Compound, Symmetry, Case, Method, Remark, V/N [A^3/atom], measured
orthorhombic C2N2S3, Pnma, -, r²SCAN+D3(BJ), doubtful: it relaxed to a cell whose proportions differ from the given one's by over 8%, 18.8, volume = 20.20 Å³/atom (diffraction)
monoclinic FeCo6Pt7, C2/m, -, DFT (PBEsol), -, 13.0, -
monoclinic InGaAlSb3, Cm, -1.5% axial strain in the [001] direction, SevenNet-0 (machine-learned potential), -, 32.1, -
tetragonal CuTi4Al5, P4/mmm, -, r²SCAN+D3(BJ)-ATM, -, 15.2, -
Y2SiWO8, I-4, -, r2SCAN meta-GGA, -, 11.7, -
WMo3VC5, Amm2, +1% uniaxial strain along [001], CHGNet 0.3.0 (machine-learned potential), -, 10.3, -
monoclinic C7H6N2O8, C2, -, r²SCAN+D3(BJ), -, 9.6, "volume = 10.34 Å³/atom (293 K, diffraction)"
CdSn4Se5, I4/m, -, LAK, -, 29.6, -